Computed values

| formula | space group | theory | remark | heat of formation [eV atom⁻¹] | experiment |
|---|---|---|---|---|---|
| Cr2PCl | P-4m2 | SevenNet-0 (machine-learned potential) | - | -0.03 | - |
| Ge$_4$NF$_4$Cl | Cm, #8 | DFT-LDA | doubtful: it relaxed to a cell whose proportions differ from the given one's by over 8% | -1.55 | - |
| ordered WS$_{0.75}$Se$_{1.25}$ | P3m1, #156 | SevenNet-l3i5 (machine-learned potential) | doubtful: it includes the strain energy of another functional's geometry | -0.63 | - |
| Hg$_2$ZnTe$_3$ | I-4m2, #119 | DFT (PBE) | - | -0.28 | - |
| Pt$_3$Al | Pm-3m, #221 | r²SCAN+rVV10 | doubtful: it includes the strain energy of another functional's geometry | -0.72 | Pt3Al (P4/mbm): formation enthalpy = -280 kJ/mol, or -0.7255 eV/atom (quoted from the de Boer 1988 and Pretorius 1991 compilations) |
| InScPI | P4mm, #99 | MACE-MPA-0 (machine-learned potential) | doubtful: it includes the strain energy of another functional's geometry | -0.59 | - |
| α-PbO2-type titanium(IV) oxide | - | MACE-MPA-0 (machine-learned potential) | - | -3.17 | TiO2 (phase not stated): formation enthalpy = -944.1 kJ/mol, or -3.262 eV/atom (298 K) |
| La$_2$ScAlO$_6$ | P4/mmm, #123 | PW91 | - | -3.36 | - |
| PtRu$_2$Ni | P-6m2, #187 | r2SCAN meta-GGA | - | 0.18 | - |
| Hf$_2$ZrTiO$_8$ | Pmm2, #25 | DFT (PBE) | doubtful: it includes the strain energy of another functional's geometry | -3.34 | - |
| SnZrTi$_2$O$_8$ | Pmm2, #25 | DFT-LDA | doubtful: it includes the strain energy of another functional's geometry | -3.06 | - |
| AuIn$_8$Sb | C222, #21 | SevenNet-l3i5 (machine-learned potential) | - | -0.07 | - |
| ordered Mg$_{0.8}$Hg$_{0.2}$O | R-3m, #166 | r2SCAN meta-GGA | doubtful: it includes the strain energy of another functional's geometry | -2.36 | - |
| CrMoC$_2$ | P4/mmm, #123 | DFT (PBEsol) | - | 0.11 | - |
| Sn$_2$GeSiO$_8$ | C2, #5 | DFT (PBE) | doubtful: it includes the strain energy of another functional's geometry | -1.71 | - |
| TaNb$_2$C$_3$ | I4/mmm, #139 | r2SCAN meta-GGA | - | -0.71 | - |
| GeZn2O4 | I-42m | DFT (PBE) | - | -1.51 | - |
| CdSnO2 | P4mm | PBE+D3(BJ) | - | -1.01 | - |
| ordered Mg$_{0.5}$Zn$_{0.5}$O | P3m1, #156 | DFT-LDA | - | -2.38 | - |
| ordered Ta$_{0.4}$Nb$_{0.6}$P | R-3m, #166 | r2SCAN meta-GGA | - | -0.62 | - |
| ordered Sc$_{0.8}$In$_{0.2}$N | R-3m, #166 | DFT (PBE) | doubtful: it includes the strain energy of another functional's geometry | -1.70 | - |
| Pb$_2$CuWO$_6$ | I4/m, #87 | DFT (PBEsol) | - | -1.45 | - |
| AgNiF4 | Cmmm | DFT-LDA | - | -1.60 | - |
| Ga2AlInAsP3 | Cm | DFT-LDA | - | -0.37 | - |
| Ga5InN4As2 | P3m1 | r2SCAN meta-GGA | - | -0.26 | - |
| Ca3SnBr8 | P3m1 | DFT-LDA | - | -2.12 | - |
| dirubidium tungstate (Rb$_2$WO$_4$) | Fd-3m, #227 | DFT (PBEsol) | doubtful: it includes the strain energy of another functional's geometry | -2.15 | - |
| CaMgZr2P4 | P4/mmm | MACE-MPA-0 (machine-learned potential) | - | -0.99 | - |
| WNbAs2P2 | Cm | r2SCAN meta-GGA | - | -0.42 | - |
| CuSnO$_2$ | P4mm, #99 | PBE+D3(BJ) | - | -0.82 | - |
| MgHfSi | P6$_3$/mmc, #194 | DFT (PBE) | - | -0.16 | - |
| VSbO$_5$ | Amm2, #38 | DFT (PBE) | - | -1.65 | - |